First-principles data

Compound & Symmetry & System & Method & Remark & Result & observed \\
\hline
BaCaRu$_{2}$O$_{6}$ & #121 & on the lattice of SrCaRu2O6 & r²SCAN & - & mean density of states in a window of roughly ±0.2 eV centred on E$_{F}$ 0.260 states/eV per atom; spin polarization near the Fermi level -95.41 %; maximum atom-resolved spin moment 1.396 Bohr magnetons & - \\
Sr$_{2}$HfZrO$_{6}$ & #51 & - & SevenNet-l3i5 (machine-learned potential) & - & average volume per atom 14.2 Å^3/atom & - \\
GaAuS$_{3}$ & #15 & - & GGA-PBE & - & density ρ 5.710 g/cm3; average nearest-neighbour interatomic distance 2.386 Å; unit cell dimension a 5.540 Å; lattice parameter b 11.67 Å; lattice constant c 6.996 Å; lattice parameter β (conventional cell) 111.1 degrees & - \\
YScAlN$_{3}$ & #156 & - & r²SCAN+D3(BJ) & - & elastic stiffness constant C$_{13}$ 96.93 GPa; elastic stiffness constant C$_{33}$ 457.2 GPa; elastic stiffness constant C$_{44}$ 132.3 GPa; Voigt-Reuss-Hill Poisson ratio ν$_{VRH}$ 0.248; aggregate compressional wave velocity V$_{P}$ 8.724 km/s; transverse elastic wave velocity in the polycrystal 5.049 km/s & - \\
ZrPtGe & #216 & - & PW91 & - & bulk modulus B$_{0}$ 144 GPa & - \\
Ge$_{2}$SSe & - & 2D sheet, +2% biaxial strain in its plane & HSEsol & - & calculated minimum direct band gap 1.653 eV & - \\
Al$_{2}$PAs & #166 & - & GGA-PBEsol & - & mean density of states in a window of roughly ±0.2 eV centred on E$_{F}$ 0.318 states/eV per atom; Fermi-surface average of v$_{F}$ 7.213 10⁵ m/s; ħω_p (directional average) 5.468 eV; bare in-plane plasma frequency ω$_{p}$,ab 5.574 eV; ħω_p,c 5.247 eV; mean ρ$_{0}$ × λ over crystal directions 14.07 10⁻¹⁶ Ω m² & - \\
ZrTiO4 & P2/c & +1% biaxial strain in the (010) plane & r²SCAN & - & calculated minimum direct band gap 3.316 eV & unstrained ZrTiO4 (alloy, Pbcn): band gap 3.65 eV (diffuse reflectance at room temperature) \\
In2TeSe & R3m & - & PBE+D3(BJ) & doubtful: the gap is so narrow that the bands may be crossed or inverted & calculated minimum direct band gap 0.049 eV & - \\
BiSbSeTe2 & R3m & +1.5% biaxial strain in the (0001) plane & PET-OMAD-S+D3(BJ) (machine-learned potential) & - & average volume per atom 29.2 Å^3/atom & - \\
InGaTe$_{3}$ & #155 & - & GGA-PBE & - & density ρ 6.083 g/cm3; average nearest-neighbour interatomic distance 2.871 Å; unit cell dimension a 7.357 Å; lattice constant c 19.82 Å; average Te-site bond length (4 nearest neighbors) 2.944 Å & - \\
SnGe6Si & P3m1 & -1.5% uniaxial strain along [0001] & r²SCAN & - & calculated energy band gap 0.00 eV & - \\
Cu2Br3 & R-3c & - & GGA-PBE & - & mean density of states in a window of roughly ±0.2 eV centred on E$_{F}$ 0.645 states/eV per atom; spin polarization near the Fermi level -98.73 %; maximum atom-resolved spin moment 0.290 Bohr magnetons & - \\
Na$_{3}$PS$_{2}$Se$_{2}$ & #9 & P1 order & MACE-MPA-0 (machine-learned potential) & doubtful: the cells may differ in a second way, such as a distortion that only some of them made, so their differences needn't come from the stated change & E$_{form}$ -0.83 eV/atom & - \\
MoSTe & P-3m1 & - & DFT-LDA & doubtful: the gap is so narrow that the bands may be crossed or inverted & calculated minimum direct band gap 0.359 eV & - \\
Pb$_{3}$S$_{2}$Se & #139 & +1% biaxial strain in the (001) plane, other dimensions held & PET-OMat-S (machine-learned potential) & - & lowest optical-branch frequency at the BZ center (negative for an imaginary mode) -47.00 1/cm & - \\